First-principles data

TaN, film, in (11-20) orientation,, ~9 Å thick, outermost Ta replaced by W by DFT (PBEsol) -> work function 4.82 eV
(111) fcc Ru surface, d_slab = 8.8 Å by EAM (force field) -> surface energy 2.67 J/m²
(001) TiGeSi surface (C2/c), d_slab = 6.5 Å by DFT (PBE) -> work function 3.94 eV
AlCl3 (C2/m) by r2SCAN+D3(BJ) -> lattice constant a 5.912 Å, lattice constant b 10.23 Å, lattice constant c 6.111 Å, density 2.524 g/cm³, mean distance to the nearest neighbour 2.317 Å, β of the conventional cell 108.4 ° [experimental value: a = 5.914, b = 10.234, c = 6.148 Å (diffraction structure refinement, on the paper's own axes), density 2.44 g/cm³ (given as relative density)]